{"compound": "HfZr3O8", "space_group": "Pmm2", "system": "nitrogen replacing oxygen (site 1 of 6), N doping level: 6.25%", "method": "HSE06@PBE", "computed largest energy gap near the Fermi level [eV]": 2.856, "computed energy of the lowest unoccupied state relative to the highest occupied state [eV]": 2.856, "net spin magnetization integrated over the cell [μ_B]": 1, "maximum site-projected spin moment [μ_B]": 0.268}
{"compound": "cubic Laves phase Rh2La", "system": "nickel replacing rhodium, 1 in every 16 substituted", "method": "PBEsol", "substitution energy E_sub [eV]": 0.28}
{"compound": "WC-type HfS", "space_group": "P-6m2", "system": "selenium replacing sulfur, 1 in every 18 substituted", "method": "PBEsol", "density of states N(E) averaged over approximately EF ± 0.4 eV [states/eV per atom]": 0.113}
{"compound": "(010) Ni2CoSe4 surface", "space_group": "C2/m", "system": "5.4 Å thick layer", "method": "HSE06", "density of states N(E) averaged over approximately EF ± 0.2 eV [states/eV per atom]": 0.127}
{"compound": "RbGeSbBr6", "space_group": "P312", "method": "PBEsol", "E_form [eV atom⁻¹]": -1.00}
{"compound": "Pb3CdZr5", "space_group": "P63/mcm", "system": "neutral cadmium-on-lead antisite, pure-element reservoirs, 36-atom supercell", "method": "PBEsol", "energy of formation [eV]": 0.93}
{"compound": "Zn7S4Se3", "space_group": "R3", "method": "HSE06", "computed largest energy gap near the Fermi level [eV]": 2.827, "computed energy of the lowest unoccupied state relative to the highest occupied state [eV]": 2.827}
{"compound": "Ta2W2MoS10", "system": "sheet", "method": "HSE06", "electron affinity χ [eV]": 5.59}
{"compound": "VZr3C2", "space_group": "P63/mmc", "system": "neutral vacant carbon site, supercell size: 36 atoms", "method": "r2SCAN", "remark": "not the ground state; doubtful: the cells may differ in a second way, such as a distortion that only some of them made, so their differences needn't come from the stated change", "greatest distance moved by any host atom [Å]": 0.426}
{"compound": "Sc8GeAs5", "space_group": "I-4", "system": "antimony replacing arsenic (site 1 of 2), 1 in every 10 substituted", "method": "SCAN+rVV10", "density of states N(E) averaged over approximately EF ± 0.4 eV [states/eV per atom]": 0.837}
{"compound": "AuRh2Y5", "space_group": "Fmmm", "system": "cadmium replacing gold, 1 in every 4 substituted", "method": "r2SCAN", "unit-cell parameter a [Å]": 10.76, "cell parameter along the b axis [Å]": 10.77, "length of lattice vector c [Å]": 13.59, "average distance from the impurity site to the 10 nearest atoms [Å]": 3.297, "per-atom volume change ΔV/V0 [%]": 1.071}
{"compound": "ZnPt6W", "space_group": "P4/mmm", "system": "neutral vacant zinc site, supercell size: 32 atoms", "method": "r2SCAN", "average displacement of first-nearest-neighbor atoms away from the defect site [Å]": -0.017, "greatest distance moved by any host atom [Å]": 0.046}
{"compound": "AgCuZnGeTe4", "space_group": "I-4", "method": "PBEsol", "density of states N(E) averaged over approximately EF ± 0.4 eV [states/eV per atom]": 0.197, "polycrystalline shear modulus in the Voigt-Reuss-Hill approximation [GPa]": 19.26, "modulus of elasticity (Hill average) [GPa]": 51.47, "C11 [GPa]": 69.22, "C12 [GPa]": 43.12, "C13 [GPa]": 44.78}
{"compound": "OsKF6", "space_group": "R-3", "method": "PBEsol", "cell volume per atom [Å³/atom]": 15.0, "experiment": "volume 15.14 Å³/atom (diffraction)"}
{"compound": "(010) Cu5Ag surface", "space_group": "Cmmm", "system": "16.4 Å thick layer", "method": "BEEF-vdW", "work function φ [eV]": 4.65}
{"compound": "AgAl3", "space_group": "P4/nmm", "system": "(110) surface, 10.2 Å film", "method": "r2SCAN", "mean NN distance [Å]": 2.808, "z_max − z_min of the slab's atomic positions [Å]": 8.214, "minimum distance between any two atoms [Å]": 2.751}